DFT results

Q: What does PBE give for a Hg substitutional on In (Hg_{In}) in As1 Ga1 In1 Sb1 [R3m] (1 out of 7)?
A: The a is 4.376 Å, the lattice parameter c is 21.59 Å, the average distance from the dopant site to its 4 nearest neighbors is 2.716 Å and the atomic volume change ΔΩ/Ω0 is -0.160 %.

Task: estimate the PBE+D3(BJ) result for niobium tungsten molybdenum sulfide (NbWMoS6) [Cm].
Answer: a 11.89 Å, b lattice parameter 3.211 Å, lattice parameter c 9.470 Å, mass per unit volume 5.961 g/cc, avg. NN distance rNN 2.407 Å and interaxial angle β in the conventional cell 119.4 °

Task: estimate the PBE+D3(BJ) result for a Bi substitutional on S (Bi_{S}) (next to 1 Ta and 2 W) in tantalum niobium tungsten sulfide (TaNbW2S8) [Pmm2] (6.25% Bi doping).
Answer: a 3.215 Å, b lattice parameter 12.33 Å, lattice parameter c 5.556 Å, average distance from the dopant site to its 3 nearest neighbors 2.990 Å and atomic volume change ΔΩ/Ω0 1.619 %

Task: estimate the PBEsol result for indium gallium nitride (InGa2N3) [Cm].
Answer: a 17.10 Å, b lattice parameter 3.284 Å and lattice parameter c 5.725 Å

Task: estimate the PBE+D3(BJ) result for S1 Se1 Ti1 [P3m1].
Answer: a 3.417 Å, lattice parameter c 5.723 Å, mass per unit volume 4.559 g/cc, avg. NN distance rNN 2.451 Å and average spacing between adjacent layers 5.723 Å

Task: estimate the PBE result for an Al substitutional on Si (Al_{Si}) in Ge3 Si1 [R-3m] (1 out of 8).
Answer: a 4.028 Å, lattice parameter c 39.55 Å, average distance from the dopant site to its 4 nearest neighbors 2.465 Å and atomic volume change ΔΩ/Ω0 0.775 %

Q: What does r2SCAN give for a Ce substitutional on Sn (Ce_{Sn}) in Ge1 N4 Si1 Sn1 [P21/m] (1 out of 4)?
A: The a is 8.189 Å, the b lattice parameter is 3.116 Å, the lattice parameter c is 8.213 Å, the average distance from the dopant site to its 4 nearest neighbors is 2.172 Å and the atomic volume change ΔΩ/Ω0 is 2.271 %.

Measurements on CsI (Pm-3m) find a = 4.567 Å (293 K, X-ray powder diffraction).
Task: estimate the PBE result for cubic cesium iodide.
Answer: a 4.668 Å

Task: estimate the rev-vdW-DF2 result for Cl substituting for Se (next to 3 Nb) in MoNbSe4 [P-6m2] (25% Cl).
Answer: a 3.314 Å, lattice parameter c 13.01 Å, average distance from the dopant site to its 3 nearest neighbors 2.531 Å and atomic volume change ΔΩ/Ω0 -2.637 %

Q: What does PBEsol give for a Cl substitutional on Te (Cl_{Te}) in S3 Sn2 Te1 [R-3m] (1 out of 4)?
A: The a is 7.661 Å, the lattice parameter c is 17.75 Å, the average distance from the dopant site to its 3 nearest neighbors is 2.809 Å and the atomic volume change ΔΩ/Ω0 is -1.665 %.

Q: What does PBEsol give for S substituting for O in Zr3O [P6322] (1 in 6)?
A: The a is 5.631 Å, the lattice parameter c is 5.258 Å, the average distance from the dopant site to its 6 nearest neighbors is 2.415 Å and the atomic volume change ΔΩ/Ω0 is 3.574 %.

When Li3Bi (Fm-3m) is measured, the density is 5.03 g/cm³ (X-ray density).
Q: What does r2SCAN give for lithium bismuthide [Immm]?
A: The a is 4.743 Å, the b lattice parameter is 4.746 Å, the lattice parameter c is 6.685 Å, the mass per unit volume is 5.071 g/cc, the avg. NN distance rNN is 2.901 Å and the average bond length from Bi to its 8 closest atoms is 2.902 Å.

Task: estimate the PBE+D3(BJ) result for tungsten molybdenum selenide (WMoSe4) [Pmma].
Answer: a 12.74 Å, b lattice parameter 3.277 Å and lattice parameter c 5.677 Å

Experiment gives PtS (P42/mmc) a = 3.48, c = 6.11 Å (tetragonal, X-ray diffraction) and a density of 10.04 g/cm³ (300 K).
Task: estimate the r2SCAN result for platinum(II) sulfide [P42/mmc].
Answer: a 3.496 Å, lattice parameter c 6.111 Å, mass per unit volume 10.10 g/cc, avg. NN distance rNN 2.322 Å and closest atom–atom distance 2.322 Å

Task: estimate the LDA result for Ge1 Si1 Sn2 [R3m].
Answer: a 4.211 Å and lattice parameter c 21.14 Å

In the lab, HfTiO4 (Pbcn) shows a density of 7.21 g/cm³.
Task: estimate the PBEsol result for HfTiO4 [P21212].
Answer: a 4.693 Å, b lattice parameter 5.062 Å, lattice parameter c 5.608 Å, mass per unit volume 7.238 g/cc, avg. NN distance rNN 1.951 Å and closest atom–atom distance 1.894 Å

Task: estimate the PBEsol result for a Mn substitutional on Fe (Mn_{Fe}) (next to 4 Co and 4 Ni) in Fe-Co-Ni compound Fe5Co4Ni [Cmmm] (20% Mn doping).
Answer: a 3.958 Å, b lattice parameter 19.88 Å, lattice parameter c 2.819 Å, average distance from the dopant site to its 8 nearest neighbors 2.446 Å and atomic volume change ΔΩ/Ω0 1.100 %

Experiment gives CaMnSi (P4/nmm) a = 4.181, c = 7.143 Å (diffraction).
Q: What does PBEsol give for CaMnSi [P4/nmm]?
A: The a is 3.892 Å and the lattice parameter c is 7.575 Å.

Task: estimate the PBEsol result for tin germanide (SnGe) [P63mc].
Answer: a 4.309 Å, lattice parameter c 7.089 Å, mass per unit volume 5.574 g/cc, avg. NN distance rNN 2.642 Å and minimum pair distance r_min (H atoms omitted) 2.642 Å

Task: estimate the PBEsol result for Ru substituting for Fe (next to 8 Fe and 4 Pt) in Fe6PtPd [P4/mmm] (16.7% Ru).
Answer: a 3.717 Å, lattice parameter c 7.187 Å, average distance from the dopant site to its 12 nearest neighbors 2.602 Å and atomic volume change ΔΩ/Ω0 0.302 %

Task: estimate the PBE result for a Zr substitutional on Ca (Zr_{Ca}) in calcium beryllium germanide (CaBe2Ge2) [P4/nmm] (1 out of 8).
Answer: a 4.035 Å, lattice parameter c 9.789 Å, average distance from the dopant site to its 16 nearest neighbors 3.081 Å and atomic volume change ΔΩ/Ω0 -1.372 %

Task: estimate the r2SCAN+D3(BJ) result for Cl substituting for S (next to 3 Mo) in WMoS4 [P-6m2] (2.78% Cl).
Answer: a 3.173 Å, lattice parameter c 12.34 Å, average distance from the dopant site to its 3 nearest neighbors 2.500 Å and atomic volume change ΔΩ/Ω0 0.126 %

Task: estimate the r2SCAN result for P substituting for S in a sheet of MoS2 (1 in 24).
Answer: a 3.196 Å, thickness between the outermost atoms 3.095 Å, average distance from the dopant site to its 3 nearest neighbors 2.403 Å and relative change in area per atom 0.799 %

Q: What does r2SCAN give for a Cd substitutional on Na (Cd_{Na}) (4-fold site) in sodium chromate [Cmcm] (1 out of 12)?
A: The a is 5.861 Å, the b lattice parameter is 9.174 Å, the lattice parameter c is 7.037 Å and the average distance from the dopant site to its 4 nearest neighbors is 2.248 Å.

Q: What does PBEsol give for Ga substituting for Si (next to 2 Nb, 6 Si and 4 Ta) in NbTaSi2 [Pmm2] (25% Ga)?
A: The a is 3.170 Å, the b lattice parameter is 4.114 Å, the lattice parameter c is 4.854 Å, the average distance from the dopant site to its 12 nearest neighbors is 2.854 Å and the atomic volume change ΔΩ/Ω0 is 1.250 %.

Q: What does r2SCAN give for an As substitutional on Se (As_{Se}) in stannite copper cadmium germanium selenide [I-42m] (25% As doping)?
A: The a is 5.720 Å, the lattice parameter c is 11.24 Å, the average distance from the dopant site to its 4 nearest neighbors is 2.426 Å and the atomic volume change ΔΩ/Ω0 is -0.680 %.

Task: estimate the rev-vdW-DF2 result for Bi substituting for Hf in TiHfSe4 [P-3m1] (1 in 4).
Answer: a 3.700 Å and average distance from the dopant site to its 6 nearest neighbors 2.825 Å

Task: estimate the rev-vdW-DF2 result for a Ga substitutional on Ge (Ga_{Ge}) in Ge1 Sb2 Se4 [R3m] (1 out of 4).
Answer: a 4.018 Å, lattice parameter c 38.80 Å, average distance from the dopant site to its 3 nearest neighbors 2.591 Å and atomic volume change ΔΩ/Ω0 -0.535 %

Task: estimate the PBE result for a Ge substitutional on As (Ge_{As}) (7-fold site) in zirconium diarsenide [Pnma] (6.25% Ge doping).
Answer: a 6.810 Å, b lattice parameter 3.717 Å, lattice parameter c 9.159 Å, average distance from the dopant site to its 7 nearest neighbors 2.871 Å and atomic volume change ΔΩ/Ω0 -0.213 %

Q: What does PBEsol give for Mg substituting for In (site 1 of 2) in In4AlAs5 [I-4m2] (25% Mg)?
A: The a is 4.169 Å, the lattice parameter c is 30.85 Å, the average distance from the dopant site to its 4 nearest neighbors is 2.638 Å and the atomic volume change ΔΩ/Ω0 is -0.995 %.

Task: estimate the PBEsol result for a sheet of tungsten ditelluride.
Answer: a 3.488 Å and thickness between the outermost atoms 3.622 Å

Task: estimate the PBE result for zinc-blende boron antimonide.
Answer: a 5.280 Å, mass per unit volume 5.981 g/cc, avg. NN distance rNN 2.286 Å and average bond length from Sb to its 4 closest atoms 2.286 Å